DFT results

## chromium silicon telluride (R-3), sheet, 2 ML
PBE+D3(BJ) results
hole mass (harmonic mean over directions): 0.291 m_e
largest spin moment on one atom: 2.825 μB

## CuPt-ordered AsIn2P (R3m), substitutional tin on the indium site (next to 3 As and 1 P), 1/14 substitution
PBE+D3 results
remark: doubtful: it includes the strain energy of another functional's geometry
substitution energy: 0.45 eV

## NiRu(10-10) surface (R-3m), 3.7 Å thick film
r²SCAN results
work function: 4.71 eV

## BiPb(110) surface (P4/mmm), 4.9 Å thick film
PBEsol results
surface energy: 0.33 J/m²

## S4Se5 (P1)
LDA results
remark: doubtful
hole mass (harmonic mean over directions): 0.375 m_e

## fluorite ceria
PBE results
mean electronic relative permittivity: 7.957
long-wavelength refractive index (mean over directions): 2.821
birefringence (extraordinary less ordinary index): 0.000
lab value: electronic permittivity 5.31 (single crystal, transmissivity and reflectivity), refractive index 2.2 (fluorite, infrared)

## tantalum ditelluride (P6_3mc)
LDA results
computed band gap: 0.00 eV
lab value: TaTe2 (C2/m): band gap 0 eV (metallic, no gap)

## SeTeZn2 (P-4m2), substitutional chlorine on the selenium site, 1/8 substitution
r²SCAN results
remark: doubtful
substitution energy: 1.36 eV